Computed values

TiWO5 (space group I4mm), at 16 GPa by vdW-DF-cx -> cell volume per atom 15.0 Å^3/atom
rock-salt GeSe (space group Fm-3m) by GGA-PBEsol -> cell volume per atom 21.4 Å^3/atom; vs experimental value: GeSe (Pnma): volume = 22.91 Å³/atom (diffraction)
AlPO4 (space group I-4), +2% biaxial strain in the (001) plane by PET-MAD-S 1.6 (machine-learned potential) -> cell volume per atom 15.9 Å^3/atom; vs experimental value: unstrained AlPO4 (I-4): volume = 12.94 Å³/atom (diffraction)
wurtzite CdS, at 3 GPa by GGA-PBE -> cell volume per atom 24.8 Å^3/atom; vs experimental value: CdS (P63mc) at ambient pressure: volume = 25.12 Å³/atom (diffraction)